{"compound": "TiSn3Se8", "space_group": "No. 10", "system": "+3.6% uniaxial strain along [100]", "method": "r²SCAN+D3(BJ)", "lattice constant a [Å]": 6.823, "lattice parameter b [Å]": 3.738, "cell length c [Å]": 12.03, "density ρ [g/cc]": 5.607, "mean nearest-neighbor separation [Å]": 2.658, "min. Se–1NN distance [Å]": 2.586}
{"compound": "ScCu4Al", "space_group": "No. 216", "method": "r2SCAN", "lattice constant a [Å]": 6.892, "density ρ [g/cc]": 6.616, "mean nearest-neighbor separation [Å]": 2.573}
{"compound": "CsHF", "space_group": "No. 12", "system": "+0.75% uniaxial strain along [100]", "method": "PBEsol", "lattice constant a [Å]": 5.878, "lattice parameter b [Å]": 5.822, "cell length c [Å]": 8.539, "density ρ [g/cc]": 3.689, "mean nearest-neighbor separation [Å]": 1.984, "min. H–1NN distance [Å]": 0.773}
{"compound": "Sn2HfF8", "space_group": "No. 12", "method": "rVV10", "lattice constant a [Å]": 10.35, "lattice parameter b [Å]": 7.686, "cell length c [Å]": 4.983, "density ρ [g/cc]": 5.014, "mean nearest-neighbor separation [Å]": 2.095, "lattice angle β of the conventional cell [degrees]": 108.3}
{"compound": "Ba2Tl2O5", "space_group": "No. 46", "system": "-2.4% biaxial strain in the (001) plane", "method": "r2SCAN", "lattice constant a [Å]": 16.79, "lattice parameter b [Å]": 6.133, "cell length c [Å]": 6.231, "density ρ [g/cc]": 7.903, "mean nearest-neighbor separation [Å]": 2.256, "min. Ba–1NN distance [Å]": 2.627}
{"compound": "bismuth tantalate (BiTaO4)", "space_group": "No. 8", "method": "r2SCAN", "lattice constant a [Å]": 11.80, "lattice parameter b [Å]": 3.921, "cell length c [Å]": 3.974, "density ρ [g/cc]": 8.224, "mean nearest-neighbor separation [Å]": 1.965, "lattice angle β of the conventional cell [degrees]": 94.67, "experiment": "BiTaO4 (phase not stated): density = 9.149 g/cm³ (from XRD lattice parameters)"}
{"compound": "Au3Cu5", "space_group": "No. 65", "system": "-2.4% biaxial strain in the (001) plane", "method": "r2SCAN", "lattice constant a [Å]": 7.296, "lattice parameter b [Å]": 7.536, "cell length c [Å]": 3.965, "density ρ [g/cc]": 13.84, "mean nearest-neighbor separation [Å]": 2.594, "min. Cu–1NN distance [Å]": 2.565}
{"compound": "ScInGa2N4", "space_group": "P3m1", "system": "at 1.5 GPa", "method": "r2SCAN", "lattice constant a [Å]": 3.347, "cell length c [Å]": 10.83, "density ρ [g/cc]": 5.616, "mean nearest-neighbor separation [Å]": 1.999, "min. Ga–1NN distance [Å]": 1.934, "largest Ga–ligand distance in the first coordination shell [Å]": 2.019}
{"compound": "BaMgZn2", "space_group": "Amm2", "method": "r2SCAN", "lattice constant a [Å]": 4.339, "lattice parameter b [Å]": 4.073, "cell length c [Å]": 12.54, "density ρ [g/cc]": 4.381, "mean nearest-neighbor separation [Å]": 2.788}
{"compound": "Ba3HfSn2O9", "space_group": "No. 164", "method": "r2SCAN", "lattice constant a [Å]": 5.862, "cell length c [Å]": 7.181, "density ρ [g/cc]": 7.551, "mean nearest-neighbor separation [Å]": 2.239, "mean interatomic distance between tin and its 6 nearest neighbouring atoms [Å]": 2.070}
{"compound": "YInOSe2", "space_group": "P4/nmm", "method": "HSE06", "lattice constant a [Å]": 3.961, "cell length c [Å]": 13.48, "density ρ [g/cc]": 5.930, "mean nearest-neighbor separation [Å]": 2.449}
{"compound": "CsRbK2OI2", "space_group": "No. 107", "method": "HSE06", "lattice constant a [Å]": 5.454, "cell length c [Å]": 18.65, "density ρ [g/cc]": 3.392, "mean nearest-neighbor separation [Å]": 3.012}
{"compound": "NiAs-type PtSn", "space_group": "No. 194", "system": "+1.6% biaxial strain in the (11-20) plane", "method": "r2SCAN", "lattice constant a [Å]": 4.166, "cell length c [Å]": 5.565, "density ρ [g/cc]": 12.69, "mean nearest-neighbor separation [Å]": 2.759, "min. Sn–1NN distance [Å]": 2.759, "largest Sn–ligand distance in the first coordination shell [Å]": 2.764, "experiment": "unstrained PtSn (NiAs type, P63/mmc): a = 4.1, c = 5.42 Å; unstrained PtSn (niggliite, nickeline group, P63/mmc): density = 13.18 g/cm³"}
{"compound": "EuAgSeF", "space_group": "No. 129", "method": "PBEsol", "lattice constant a [Å]": 4.062, "cell length c [Å]": 9.108, "density ρ [g/cc]": 7.907, "mean nearest-neighbor separation [Å]": 2.619, "experiment": "a = 4.154 Å (powder, Rietveld refinement)"}
{"compound": "Hf3ZrS5Te3", "space_group": "P3m1", "method": "r²SCAN+D3(BJ)", "lattice constant a [Å]": 3.750, "cell length c [Å]": 25.05, "density ρ [g/cc]": 6.366, "mean nearest-neighbor separation [Å]": 2.631}
{"compound": "Ag2HgGeSe3Te", "space_group": "No. 8", "system": "at 3 GPa", "method": "r2SCAN", "lattice constant a [Å]": 8.510, "lattice parameter b [Å]": 8.168, "cell length c [Å]": 7.207, "density ρ [g/cc]": 6.855, "mean nearest-neighbor separation [Å]": 2.472, "min. Ag–1NN distance [Å]": 2.547}
{"compound": "SrLa3Al8", "space_group": "No. 156", "method": "r2SCAN", "lattice constant a [Å]": 5.781, "cell length c [Å]": 9.421, "density ρ [g/cc]": 4.386, "mean nearest-neighbor separation [Å]": 3.015}
{"compound": "CO2", "space_group": "C2", "system": "-2% biaxial strain in the (001) plane", "method": "r2SCAN", "lattice constant a [Å]": 5.913, "lattice parameter b [Å]": 9.767, "cell length c [Å]": 4.016, "density ρ [g/cc]": 2.745, "mean nearest-neighbor separation [Å]": 1.376, "min. O–1NN distance [Å]": 1.363, "experiment": "unstrained CO2 (dry ice, Pa-3): density = 1.563 g/cm³"}
{"compound": "Si2GeSn", "space_group": "P-4m2", "method": "PBEsol", "lattice constant a [Å]": 4.073, "cell length c [Å]": 5.789, "density ρ [g/cc]": 4.280, "mean nearest-neighbor separation [Å]": 2.469}
{"compound": "Ba2Cu3AgO4", "space_group": "C2/m", "method": "HSE06", "lattice constant a [Å]": 11.57, "lattice parameter b [Å]": 5.704, "cell length c [Å]": 5.925, "density ρ [g/cc]": 6.145, "mean nearest-neighbor separation [Å]": 2.004, "lattice angle β of the conventional cell [degrees]": 118.3}
{"compound": "SrBe2PAs", "space_group": "No. 107", "method": "PBEsol", "lattice constant a [Å]": 3.710, "cell length c [Å]": 12.50, "density ρ [g/cc]": 4.081, "mean nearest-neighbor separation [Å]": 2.435}
{"compound": "CuCoS2", "space_group": "No. 11", "method": "r2SCAN", "lattice constant a [Å]": 5.817, "lattice parameter b [Å]": 3.355, "cell length c [Å]": 6.849, "density ρ [g/cc]": 4.836, "mean nearest-neighbor separation [Å]": 2.171, "lattice angle β of the conventional cell [degrees]": 106.5}
{"compound": "MgB2GeO6", "space_group": "No. 148", "method": "r2SCAN", "lattice constant a [Å]": 4.573, "cell length c [Å]": 14.40, "density ρ [g/cc]": 4.097, "mean nearest-neighbor separation [Å]": 1.502}
{"compound": "SnPtGe", "space_group": "F-43m", "method": "r2SCAN", "lattice constant a [Å]": 6.269, "density ρ [g/cc]": 10.42, "mean nearest-neighbor separation [Å]": 2.714}